First-principles data

We ran HSE on monoclinic MnI2 (manganese iodide) (space group C2/m) (+1.6% uniaxial strain along [010]) and found that its computed band gap is 3.45 eV. As measured, MnI2 (P-3m1) has a band gap of 4.4 eV (film, 1 layer, scanning tunnelling microscopy and spectroscopy). We ran RPBE on tetragonal TiNbO4 (titanium niobium oxide) (space group P-4m2) and found that its computed band gap is 0.00 eV. We ran LAK on rhombohedral Ru4PbSi3 (ruthenium lead silicide) (space group R3) (on the lattice of Ru4GeSi3) (remark: doubtful: so small a gap may close between the k-points) and found that its computed band gap is 0.06 eV. When a two-dimensional crystal of Zr2P2ClBr is calculated with HSE (remark: doubtful: the step to a band edge, which was taken from another method's bands, may not hold here), the computed band gap is 0.60 eV. When tetragonal Y2ScInN4 (yttrium scandium indium nitride) (space group I4/mmm) (-1% biaxial strain in the (110) plane) is calculated with mBJ, the computed band gap is 1.47 eV. When hexagonal ordered Si0.5Sn0.5 (space group P63mc) (-0.5% biaxial strain in the (0001) plane) is calculated with GGA-PBEsol (remark: doubtful: the gap is so narrow that the bands may be crossed or inverted), the computed band gap is 0.11 eV. We ran GGA-PBEsol on tetragonal Fe-Pt-Li compound FePt2Li (space group P4/mmm) (on the lattice of FePt2Ni) and found that its computed band gap is 0.00 eV. We ran HSE03 on rock-salt HgS (space group Fm-3m) and found that its computed band gap is 0.00 eV. In experiments on HgS (P3121), the band gap is 2.0 eV (red form). We ran HSE06@PBE on rhombohedral YAlO3 (yttrium aluminum oxide) (space group R-3c) (-3.6% uniaxial strain along [0001], other dimensions held) and found that its computed band gap is 6.93 eV. We ran WC on rhombohedral ordered CdSe0.5Te0.5 (space group R3m) (remark: doubtful: the gap is so narrow that the bands may be crossed or inverted) and found that its computed band gap is 0.09 eV. When a two-dimensional crystal of ordered Hf0.6Zr0.4S2 is calculated with r²SCAN, the computed band gap is 1.57 eV. When In5AlN6 (space group Cm) (at 2.5 GPa) is calculated with HSE06@PBE, the computed band gap is 1.17 eV. We ran GGA-PBE on trigonal HfZr2WN4 (hafnium zirconium tungsten nitride) (space group P3m1) (at 4.5 GPa) and found that its computed band gap is 0.00 eV. We ran LAK on tetrataenite (NiFe) and found that its computed band gap is 0.00 eV. When monoclinic Cd3HgZn2Se6 (cadmium mercury zinc selenide) (space group Cm) is calculated with HSE06@PBE, the computed band gap is 1.17 eV. We ran HSE06@PBE on BiInO3 (space group R-3) and found that its computed band gap is 2.74 eV.